Calculated properties

[PBE+D3(BJ)] Au3In (Fmmm): N(E) within ~0.4 eV of EF = 0.280 states/eV per atom
[GGA-PBEsol] ordered Zr0.5Ti0.5O2 (P2/c, no. 13), (0 0 1) face, 10.2 Å thick film: calculated bandgap = 2.32 eV [experiment: bulk Zr0.5Ti0.5O2 (alloy, Pbcn): band gap = 3.65 eV (diffuse reflectance at room temperature)]
[GGA-PBE] InN6Sc5 (P2/m, no. 10), neutral In_Sc center (site 2 of 3), 24-atom supercell, elemental reference states (remark: doubtful: it includes the strain energy of another functional's geometry): energy of formation = 4.77 eV
[GGA-PBE] SiTa (Fm-3m, no. 225): V/N = 17.1 Å3/atom
[GGA-PBEsol] AlCoFe2 (P4/mmm, no. 123), (1 1 0) face, 3.8 Å thick film: net magnetization = 1.60 Bohr magnetons per atom
[SevenNet-0 (machine-learned potential)] Co3MnNi2Pt2 (C2/m, no. 12): formation energy per atom = -0.06 eV atom⁻¹
[GGA-PBEsol] KMgSb (P4/nmm, no. 129): V/N = 31.3 Å3/atom [experiment: volume = 31.65 Å³/atom (diffraction)]
[LDA] BiSbSe3 (R3m, no. 160), two-dimensional crystal, number of layers: 2: ionisation energy = 5.68 eV
[PET-MAD-S 1.6 (machine-learned potential)] N3NbTi2 (I4/mmm, no. 139), (0 0 1) face, 19.2 Å thick film: γ_surf = 1.35 J/m^2
[LAK] CSi5 (P-6m2, no. 187), neutral V_C center, 36-atom supercell (remark: doubtful: a label or description may not fit the structure that was computed): N(E) within ~0.4 eV of EF = 0.193 states/eV per atom
[GGA-PBE] body-centered cubic tantalum: V/N = 18.2 Å3/atom [experiment: volume = 18.06 Å³/atom (diffraction)]
[LDA] Ba3SrCl8 (Pm-3m): compression modulus = 42 GPa
[GGA-PBE] sodium yttrium sulfide (NaYS2) (R-3m, no. 166), (11-20) face, 4.0 Å thick film: γ_surf = 0.63 J/m^2
[revPBE+D3(BJ)] ordered In0.75Ga0.25N (P3m1, no. 156): calculated energy gap between occupied and unoccupied states = 0.022 eV
[PBE+D3(BJ)] InTe (P-6m2), sheet, 1 layer (remark: doubtful): electron band mass = 0.15 m_e
[HSE] zincblende aluminum nitride, (1 1 0) face, 12.4 Å thick film: ionisation energy = 6.49 eV [experiment: AlN (P63mc): ionisation energy = 9.5 eV (air-exposed epitaxial film, unchanged after sputter and anneal, synchrotron ARUPS)]
[vdW-DF-cx] MoSTe3V (P3m1, no. 156), I_Te center (site 2 of 3), 1-in-12 replacement: N(E) within ~0.4 eV of EF = 0.364 states/eV per atom, spin polarisation near the Fermi level = -28.05 %, M_tot per cell = 2.9 μB, largest on-site spin moment = 0.769 μB
[PET-OMat-S (machine-learned potential)] AuGe2Ru (Pmn21, no. 31): formation energy per atom = -0.06 eV atom⁻¹
[GGA-PBEsol] L12 Fe3Pt: lattice parameter along the a axis = 3.689 Å, crystal density = 11.99 g/cc, mean NN distance = 2.609 Å, min. internuclear distance = 2.609 Å [experiment: a = 3.73 Å (L1_2 cubic)]
[PBE0@PBE] ordered Mg0.5Cd0.5S0.5Se0.5 (P3m1, no. 156), (11-20) face, 8.3 Å thick film: ionisation energy = 7.04 eV
[PET-OMat-S (machine-learned potential)] AgCuAl2 (P4mm), (110) surface, 7.9 Å film: γ_surf = 0.99 J/m^2
[PBE+D3(BJ)] SrCuO2 (Cmcm), (001) surface, 7.8 Å film: EA = 3.32 eV
[revTPSS] Sb2Se2Te (R3m, no. 160), neutral V_Te center, +2% biaxial (0001) strain, 35-atom supercell, elemental reference states (remark: doubtful: it includes the strain energy of another functional's geometry): energy of formation = 1.37 eV
[GGA-PBEsol] rhombohedral sodium niobate (R3c, no. 161), (11-20) face, 11.0 Å thick film: EA = 3.96 eV
[GGA-PBEsol] Fe2CoPd (Cmcm), (001) surface, 6.1 Å film: N(E) within ~0.2 eV of EF = 1.026 states/eV per atom, spin polarisation near the Fermi level = -56.81 %, largest on-site spin moment = 3.005 μB
[r²SCAN] GeRu (Pm-3m, no. 221), neutral Ru_Ge center, 32-atom supercell: average outward breathing displacement of the defect's nearest neighbours = 0.012 Å, maximum host-atom displacement = 0.062 Å
[GGA-PBE] BaPPt (P213, no. 198), neutral Pt_P center, 24-atom supercell, elemental reference states: energy of formation = 1.29 eV
[Stillinger-Weber (force field)] Cd3S2Se3TeZn3 (P31m, no. 157), (10-10) face, 6.3 Å thick film: γ_surf = 0.87 J/m^2
[GGA-PBE] CSi6Sn (R3m, no. 160): formation energy per atom = 0.28 eV atom⁻¹
[GGA-PBEsol] Ta2VC3 (Immm): V/N = 10.4 Å3/atom
[optB88-vdW] NbSe2Te2W (P3m1, no. 156), Sb_Te center (next to 3 Nb), 1-in-8 replacement: N(E) within ~0.4 eV of EF = 0.456 states/eV per atom
[GGA-PBE] CrPdSb2, film, in (10-10) orientation,, thickness: approx. 7 Å: N(E) within ~0.2 eV of EF = 0.543 states/eV per atom, spin polarisation near the Fermi level = 34.73 %, largest on-site spin moment = 3.057 μB